DFT results

Compound  Space group  System  Theory  Calculated widest gap near the Fermi level [eV]  Calculated gap between filled and empty levels [eV]  expt.
Hg4BiS2Cl5  P21  Cd substituting for Hg (site 2 of 4), 1 in 8  GW (G0W0@PBE)  3.607  3.607  undoped Hg4BiS2Cl5 (P21): band gap = 2.52 eV (powder, diffuse reflectance)
Sc2InN3 (scandium indium nitride)  Pmmm  -  GW (G0W0@r²SCAN)  1.734  1.734  -